DFT results

[PET-MAD-S 1.6 (machine-learned potential)] α-PbO2 (Pbcn), +1.2% shear strain between [001] and [100]: lowest zone-centre optic mode frequency (negative when imaginary) = 83.77 cm-1
[MACE-MPA-0 (machine-learned potential)] stannite Cu2HgSnSe4 (I-42m): formation energy per atom = -0.29 eV per atom
[r²SCAN+D3(BJ)] ordered Cs0.5K0.5AsO2 (C2) (remark: doubtful): effective mass of electrons = 0.96 m0
[PBEsol+U] Cu2O (Pn-3m), +1% biaxial strain in the (110) plane: volume = 12.4 Å³ per atom; vs experiment: unstrained Cu2O (Pn-3m): volume = 12.96 Å³/atom (diffraction)